Calculated properties

Compound & Symmetry & System & Functional & Remark & Result & lab value \\
\hline
tetragonal CuRhLa$_{2}$B$_{2}$N$_{2}$ & P$\bar{4}$m2, No. 115 & - & DFT-r2SCAN & - & formation enthalpy -1.06 eV per atom & - \\
orthorhombic Ga$_{2}$In$_{3}$P$_{2}$As$_{3}$ & Imm2, No. 44 & - & TPSSh & - & computed E$_{g}$ 0.83 eV & - \\
Sc4InAl2N7 & R-3m & at 1.5 GPa & DFT-r2SCAN & - & a-axis length 3.117 Å; lattice constant c 53.23 Å; crystal density 4.969 g/cm3; mean nearest-neighbor separation 2.186 Å; d$_{min}$(Al–first shell) 2.116 Å; longest Al–X distance (X = first-shell neighbor) 2.136 Å & - \\
Ga5N3Sb2 & R3m & - & DFT-PBEsol & - & average volume per atom 16.4 Å³ per atom & - \\
orthorhombic PdRh$_{2}$Sr$_{2}$ & Immm, No. 71 & - & DFT-PBEsol & - & computed E$_{g}$ 0.00 eV & - \\
monoclinic AgAu & P2$_{1}$/m, No. 11 & - & DFT-PBEsol & - & a-axis length 2.835 Å; b 4.744 Å; lattice constant c 5.002 Å; crystal density 15.05 g/cm3; mean nearest-neighbor separation 2.835 Å; conventional-cell β 90.26 deg & - \\
tetragonal Fe$_{3}$GeO$_{4}$ & I$\bar{4}$2m, No. 121 & - & DFT-PBEsol & not the ground state & near-Fermi-level density of states (DOS, window half-width ≈ 0.2 eV) 0.702 states/eV per atom; spin polarisation near the Fermi level -99.54 %; maximum site-projected spin moment 3.389 Bohr magnetons & - \\
ThCr2Si2-type Cu$_{2}$BaS$_{2}$ & - & - & vdW-DF-cx & - & average volume per atom 18.8 Å³ per atom & Cu2BaS2 (Pnma): volume = 19.67 Å³/atom (diffraction) \\
trigonal ReTiSTe$_{3}$ & P3m1, No. 156 & - & optB86b-vdW & - & near-Fermi-level density of states (DOS, window half-width ≈ 0.2 eV) 0.671 states/eV per atom & - \\
rhombohedral InLaSe$_{3}$ & R3m, No. 160 & - & PET-OMAD-S+D3(BJ) (machine-learned potential) & - & polycrystalline shear modulus in the Voigt-Reuss-Hill approximation 10.13 GPa; isotropic Young's modulus in the Voigt–Reuss–Hill (VRH) scheme 28.23 GPa; single-crystal elastic constant C11 60.19 GPa; single-crystal elastic constant C12 32.36 GPa; single-crystal elastic constant C13 34.88 GPa; single-crystal elastic constant C33 72.55 GPa & - \\
rhombohedral Mg$_{3}$Be$_{2}$Se$_{2}$Te$_{3}$ & R3m, No. 160 & biaxially strained by -2% in the (0001) plane & B3LYP & - & computed E$_{g}$ 2.64 eV & - \\
chalcopyrite cadmium silicon arsenide & - & biaxially strained by -2.25% in the (100) plane & revM06 & - & computed minimum direct energy gap 2.856 eV & unstrained CdSiAs2 (I-42d): band gap = 1.6 eV \\
monoclinic Mo$_{6}$WTa$_{2}$ & C2/m, No. 12 & - & MACE-MPA-0 (machine-learned potential) & - & K$_{0}$ 320 GPa & - \\
tetragonal Al$_{3}$PtFe$_{2}$ & P4/mmm, No. 123 & - & r2SCAN+SOC & - & near-Fermi-level density of states (DOS, window half-width ≈ 0.2 eV) 0.679 states/eV per atom; maximum site-projected spin moment 0.147 Bohr magnetons; magnitude of the largest atomic orbital magnetic moment 0.010 Bohr magnetons & - \\
orthorhombic Co$_{3}$Ir & Imm2, No. 44 & biaxially strained by -0.8% in the (001) plane & DFT-PBEsol & - & total magnetic moment per atom 1.24 Bohr magnetons per atom & - \\
monoclinic Sc$_{5}$SiSe$_{4}$S & C2/m, No. 12 & biaxially strained by -3% in the (001) plane & PET-OMAD-S (machine-learned potential) & - & E$_{strain}$ 20.45 meV per atom; mean in-plane stress (negative in compression) -5.530 GPa & - \\
tetragonal Zn$_{5}$NiTi$_{2}$ & I4/mmm, No. 139 & - & HISS & - & computed E$_{g}$ 0.00 eV & - \\
monoclinic Ga$_{6}$InP$_{4}$Sb$_{3}$ & Cm, No. 8 & +1% [010] uniaxial strain & SevenNet-l3i5 (machine-learned potential) & - & E$_{strain}$ 0.582 meV per atom; uniaxial stress (+ tensile, − compressive) 0.747 GPa & - \\
PuSi & Pnma & - & DFT-r2SCAN & - & average volume per atom 22.1 Å³ per atom & volume = 21.85 Å³/atom (diffraction) \\
trigonal BiSn$_{2}$Pd$_{6}$Ni$_{3}$ & P3m1, No. 156 & - & DFT-HSE06 & - & near-Fermi-level density of states (DOS, window half-width ≈ 0.4 eV) 0.398 states/eV per atom & - \\
rhombohedral ZnSrSi$_{2}$O$_{6}$ & R$\bar{3}$, No. 148 & in the unit cell of SrZnC$_{2}$O$_{6}$ & SOGGA & - & electron effective mass 0.41 mₑ & - \\
Al$_{2}$Si$_{2}$P$_{3}$Br$_{3}$ & - & two-dimensional (2D) nanosheet & mTASK & doubtful & ionization potential (IP) 6.46 eV & - \\
cubic In$_{7}$Hg & Fm$\bar{3}$m, No. 225 & - & AM05 & - & near-Fermi-level density of states (DOS, window half-width ≈ 0.2 eV) 0.386 states/eV per atom & - \\
cubic Al$_{4}$Co$_{8}$Nb$_{3}$Ti & Pm$\bar{3}$m, No. 221 & - & SCAN+rVV10 & doubtful: it includes the strain energy of another functional's geometry & formation enthalpy -0.59 eV per atom & - \\